DFT results

We ran r²SCAN+D3(BJ) on rhombohedral CaZrO₃ (calcium zirconium trioxide) (space group R3̄c) and found that its formation energy is -3.61 eV/atom. As measured, CaZrO3 (Pnma) has a formation enthalpy of -1766.9 kJ/mol, or -3.6625 eV/atom (298 K).
We ran SevenNet-l3i5 (machine-learned potential) on monoclinic ordered Sn₀.₄₃₇₅Ge₀.₃₇₅Si₀.₁₈₇₅ (space group Pm) and found that its elastic Debye temperature is 213.8 K.
When trigonal InAl₂P₂Sb (space group P3m1) is calculated with PET-MAD-S 1.6 (machine-learned potential), the elastic constant C44 is 28.39 GPa, the Poisson's ratio (Hill average) is 0.294, the Vickers hardness (empirical estimate) is 4.601 GPa, the longitudinal speed of sound in a polycrystal is 5.142 km/s, the transverse speed of sound in a polycrystal is 2.777 km/s and the elastic Debye temperature is 316.9 K.
When rhombohedral Pb₂SbI (space group R3̄m) is calculated with r²SCAN, the shear modulus (Hill average) is 17.79 GPa, the Young's modulus (Hill average) is 45.22 GPa, the elastic constant C11 is 59.69 GPa, the elastic constant C12 is 18.84 GPa, the elastic constant C13 is 23.46 GPa and the elastic constant C33 is 46.06 GPa.
When rhombohedral ordered In₀.₂Al₀.₈N (space group R3̄m) (-0.8% biaxial strain in the (0001) plane) is calculated with r²SCAN, the calculated band gap is 3.59 eV. In experiments on In0.2Al0.8N (alloy, P63mc), the band gap is 4.44 eV (film, in the basal plane, 300 K, spectroscopic ellipsometry).
When orthorhombic Ga₂AlP₂As (space group Imm2) is calculated with PBEsol, the volume is 21.0 Å³/atom.
When rhombohedral Al₅P₂As₂Bi (space group R3m) (-0.5% biaxial strain in the (0001) plane) is calculated with r²SCAN, the volume is 23.3 Å³/atom.
When orthorhombic Zr₃VCo₂ (space group Fmm2) is calculated with r²SCAN (remark: doubtful: the cell and its end members may not have kept one structure), the energy of mixing from V2Co and Zr2Co in the I4/mcm structure is 100.7 meV/atom.
We ran evGW0@r²SCAN on CuPt-ordered Ga₀.₅Al₀.₅As (space group R3m) (+1.5% biaxial strain in the (0001) plane) and found that its calculated smallest direct gap is 1.633 eV.
When tetragonal Cd₂SnSe₄ (space group I4̄2m) is calculated with PBEsol, the formation energy is -0.45 eV/atom.
We ran PBEsol on hexagonal SrPtAs (space group P6̄m2) and found that its resistivity times mean free path, ρλ (in the basal plane) is 11.50 10⁻¹⁶ Ω m² and its resistivity times mean free path, ρλ (along c) is 36.27 10⁻¹⁶ Ω m².
When orthorhombic Rb₂K₂Sr₃CaSb₄ (space group Fmm2) is calculated with MACE-MPA-0+D3(BJ) (machine-learned potential), the formation energy is -0.77 eV/atom.
We ran LDA on orthorhombic Rh₂Ni₃ (space group Immm) and found that its net magnetic moment is 0.00 μB/atom.
We ran r²SCAN+D3(BJ) on Bi3AsS3Te3 (space group Pm) and found that its calculated band gap is 0.51 eV.
We ran r²SCAN on rhombohedral Ga₂Al₂BAs₅ (space group R3m) and found that its lattice constant a is 3.900 Å, its lattice constant c is 47.96 Å, its density is 4.565 g/cm³ and its mean distance to the nearest neighbour is 2.336 Å.
We ran PBEsol on Ba3SrTa2O9 (space group P-3m1) (+2.4% biaxial strain in the (10-10) plane) (remark: without LO-TO splitting) and found that its highest zone-center phonon frequency is 810 cm-1.
When InP (indium monophosphide) is calculated with DD-RSH-CAM, the calculated smallest direct gap is 1.355 eV. As measured, it has a band gap of 1.35 eV (cubic (-43m)).
When hexagonal AuIrO₂ (space group P6₃/mmc) is calculated with SG4 (remark: without LO-TO splitting), the highest zone-center phonon frequency is 646 cm-1.
We ran PET-MAD-S 1.6 (machine-learned potential) on HfCu3Se2S2 (space group Cmm2) and found that its volume is 22.0 Å³/atom.
We ran PET-OMat-S (machine-learned potential) on cubic TiRh₃ (space group Pm3̄m) and found that its formation energy is -0.63 eV/atom.
We ran N12 on rhombohedral Ba₂Zn₃Ag (space group R3̄m) and found that its formation energy is -0.06 eV/atom.
We ran PBE0+SOC on rhombohedral BiGaF₆ (space group R3̄) (-1% biaxial strain in the (11-20) plane) (remark: doubtful: the k-points may have missed a band edge, or a crossing of bands) and found that its calculated band gap is 6.34 eV.
When PtSnTe3S (space group P3m1) (-0.5% uniaxial strain along [11-20]) is calculated with r²SCAN+D3(BJ), the density of states within about 0.2 eV of the Fermi level is 0.338 states/eV per atom, the energy relative to the unstrained cell is 0.088 meV/atom and the uniaxial stress, positive in tension is -0.268 GPa.
When monoclinic KNaIn₂IBr₃ (space group Pm) is calculated with PBEsol+SOC (remark: doubtful: it includes the strain energy of another functional's geometry), the energy of mixing from KNaIn2I4 and KNaIn2Br4 in the P2/m structure is 1.386 meV/atom.
When Ge2Sn3 (space group R3m) (+1.5% biaxial strain in the (0001) plane) is calculated with PBEsol, the lowest optical phonon at the zone centre (negative if imaginary) is 28.56 cm⁻¹.
We ran r²SCAN on orthorhombic AgAlSSe (space group I2₁2₁2₁) and found that its formation energy is -0.83 eV/atom.
We ran PBEsol on LaThN2I (space group P21/m) (at 3 GPa) and found that its lowest optical phonon at the zone centre (negative if imaginary) is 47.86 cm⁻¹.
We ran r²SCAN on monoclinic Cu₂Ga₂STe₃ (space group C2) and found that its density is 5.678 g/cm³, its mean distance to the nearest neighbour is 2.413 Å, its lattice constant a is 12.95 Å, its lattice constant b is 5.866 Å, its lattice constant c is 5.848 Å and its β of the conventional cell is 116.2 °.
When monoclinic LiNb₃O₈ (lithium triniobate) (space group Cm) (at 4 GPa) is calculated with PET-OMAD-S (machine-learned potential), the volume is 12.8 Å³/atom. Experiment gives LiNb3O8 (P21/c) at ambient pressure a volume of 11.39 Å³/atom (diffraction).
When monoclinic Sr₂Sn₄TeS₅ (space group C2) is calculated with SOGGA, the hole mass (harmonic mean over directions) is 0.201 m_e.
When Y4AsP2Se (space group P2/m) (+0.75% biaxial strain in the (001) plane) is calculated with BEEF-vdW, the volume is 23.9 Å³/atom.
When tetragonal RbNa₂BN₂ (space group I4/mmm) (on the lattice of KNa2BN2) is calculated with DD-r²SCANH, the calculated smallest direct gap is 5.279 eV.